{"compound": "CoFe₃Li₄O₈", "space_group": "No. 166", "method": "PET-OMat-S (machine-learned potential)", "atomic volume [A^3/atom]": 9.1}
{"compound": "AlBN₂", "space_group": "No. 187", "method": "PBE+D3(BJ)", "lattice parameter along the a axis [Å]": 2.868, "c-axis length [Å]": 7.379, "density [g/cm³]": 2.079, "mean nearest-neighbour distance [Å]": 1.656}
{"compound": "MoWS₃Se", "space_group": "No. 156", "system": "(0001) plane strained biaxially by +1%", "method": "PBE+D3(BJ)", "atomic volume [A^3/atom]": 18.2}
{"compound": "GeSi₂C₃", "space_group": "No. 186", "system": "(112̄0) plane strained biaxially by -0.8%", "method": "MACE-MPA-0 (machine-learned potential)", "atomic volume [A^3/atom]": 11.0}
{"compound": "MoWTa", "space_group": "No. 42", "system": "uniaxially strained by +1.5% along [100]", "method": "PET-OMat-S (machine-learned potential)", "E_strained − E_unstrained [meV per atom]": 3.251, "σ_uniaxial (tensile > 0) [GPa]": 4.166}
{"compound": "ZnGePAs", "space_group": "No. 160", "method": "rSCAN", "D(E) averaged from about 0.2 eV below to about 0.2 eV above EF [states/eV per atom]": 0.194, "average Fermi velocity [10⁵ m/s]": 4.222}
{"compound": "Al₂CuCo", "space_group": "No. 123", "system": "under 2.5 GPa", "method": "LAK", "D(E) averaged from about 0.2 eV below to about 0.2 eV above EF [states/eV per atom]": 0.435}
{"compound": "cadmium gallium sulfide (CdGa₂S₄)", "space_group": "No. 227", "method": "DFT (PBEsol)", "CBM effective mass [m0]": 0.11, "experiment": "CdGa2S4 (I-4): electron mass 0.21 m_e (single crystal, along c, 10 K, analysis of measured exciton spectra)"}
{"compound": "SnCuInAg", "space_group": "No. 6", "system": "(001) plane strained biaxially by +1.2%", "method": "DFT (PBEsol)", "distance from In to its farthest first-shell neighbor [Å]": 3.203}
{"compound": "PdNiGe2", "space_group": "P21/m", "method": "DFT-LDA", "shortest bond length from Ni to its first coordination sphere [Å]": 2.306, "distance from Ni to its farthest first-shell neighbor [Å]": 2.858}
{"compound": "MoTa₅C₆", "space_group": "No. 12", "system": "under 10 GPa", "method": "PET-OMat-S (machine-learned potential)", "atomic volume [A^3/atom]": 10.8}
{"compound": "Zr3Ti3CrN7", "space_group": "Cm", "method": "DFT (r2SCAN)", "remark": "doubtful: it includes the strain energy of another functional's geometry", "formation enthalpy [eV per atom]": -1.75}
{"compound": "NbTaCrC₃", "space_group": "No. 156", "method": "MACE-MPA-0 (machine-learned potential)", "elastic tensor component C44 [GPa]": 184.1, "polycrystalline Poisson's ratio ν (Hill average)": 0.271, "polycrystalline P-wave velocity [km s⁻¹]": 7.407, "speed of sound (shear waves, polycrystal) [km s⁻¹]": 4.153, "Debye temperature ΘD from the average sound velocity [K]": 631.2}
{"compound": "ZrHfCaSrO₆", "space_group": "No. 216", "method": "DFT (r2SCAN)", "atomic volume [A^3/atom]": 13.9}
{"compound": "orthorhombic chromium monoboride", "method": "DFT (r2SCAN)", "D(E) averaged from about 0.2 eV below to about 0.2 eV above EF [states/eV per atom]": 0.614, "average Fermi velocity [10⁵ m/s]": 3.584}
{"compound": "Ag₃Cl₂Br", "space_group": "No. 187", "method": "MS2", "remark": "doubtful", "directional harmonic mean hole mass ⟨1/mh*⟩⁻¹ [m0]": 1.250}
{"compound": "V₂LuYO₈", "space_group": "No. 119", "system": "(001) plane strained biaxially by +3%", "method": "DFT (PBE)", "atomic volume [A^3/atom]": 13.8}
{"compound": "Mn2CrCSi", "space_group": "I4/mcm", "method": "DFT (PBE)", "lattice parameter along the a axis [Å]": 5.195, "c-axis length [Å]": 7.944}
{"compound": "Pb2HfNbO6", "space_group": "P4/mmm", "system": "+1.2% biaxial strain in the (110) plane", "method": "DFT (PBEsol)", "D(E) averaged from about 0.2 eV below to about 0.2 eV above EF [states/eV per atom]": 0.437, "E_strained − E_unstrained [meV per atom]": 4.099, "direction-averaged in-plane stress σip (positive for tension) [GPa]": 4.255}
{"compound": "antiperovskite Sr3SnO", "space_group": "Pm-3m", "method": "DFT-LDA", "formation enthalpy [eV per atom]": -1.85}
{"compound": "Zr₂SnGeO₈", "space_group": "No. 115", "method": "DFT (PBEsol)", "density [g/cm³]": 6.324, "mean nearest-neighbour distance [Å]": 2.001, "lattice parameter along the a axis [Å]": 3.511, "c-axis length [Å]": 10.69, "average of the 4 shortest interatomic distances from the Sn site [Å]": 2.023}
{"compound": "AuCdSn2", "space_group": "P-6m2", "system": "P-6m2 order with 75% unlike pairs", "method": "DFT (PBE)", "D(E) averaged from about 0.4 eV below to about 0.4 eV above EF [states/eV per atom]": 0.444}
{"compound": "rock-salt barium monoselenide", "space_group": "No. 225", "method": "PBE+D3(BJ)", "theoretical VBM–CBM gap [eV]": 1.92, "experiment": "band gap 3.7 eV"}
{"compound": "GaInCu₂O₄", "space_group": "No. 164", "method": "PBE+U+D3(BJ)", "frequency of the lowest Γ-point optical mode (negative values denote imaginary frequencies) [cm-1]": 34.20}
{"compound": "Sn₂S₃Se", "space_group": "No. 44", "system": "(001) plane strained biaxially by -0.75%", "method": "DFT (r2SCAN)", "distance from Sn to its farthest first-shell neighbor [Å]": 2.700, "out-of-plane strain ε⊥ for the (001) orientation [%]": 0.657}
{"compound": "perovskite barium zirconium trisulfide", "space_group": "No. 62", "system": "(100) plane strained biaxially by +2%", "method": "PET-OMAD-S (machine-learned potential)", "E_strained − E_unstrained [meV per atom]": 4.668, "direction-averaged in-plane stress σip (positive for tension) [GPa]": 1.537}
{"compound": "Cd3Al5", "space_group": "P2/m", "method": "PBEsol+D3", "theoretical VBM–CBM gap [eV]": 0.00}
{"compound": "oxygen (O)", "space_group": "No. 154", "method": "rev-vdW-DF2", "atomic volume [A^3/atom]": 12.0}
{"compound": "Ti₅CN₄", "space_group": "No. 87", "method": "revTPSS", "electronic DOS g(EF) [states/eV per atom]": 0.367}
{"compound": "AlIn₂As₃", "space_group": "No. 156", "method": "vdW-DF2", "atomic volume [A^3/atom]": 30.1}
{"compound": "SnGeO₄", "space_group": "No. 109", "method": "PET-MAD-S 1.6 (machine-learned potential)", "atomic volume [A^3/atom]": 10.7}
{"compound": "PbGe₂Si₇", "space_group": "No. 160", "method": "DFT (PBE)", "theoretical VBM–CBM gap [eV]": 0.00}